compound  theory  volume [Å³/atom]  measured
L21 Pd2MnSn  PBE0  16.6  volume 16.25 Å³/atom (diffraction)
rhombohedral Bi  DFT-LDA  33.5  volume 35.38 Å³/atom (diffraction)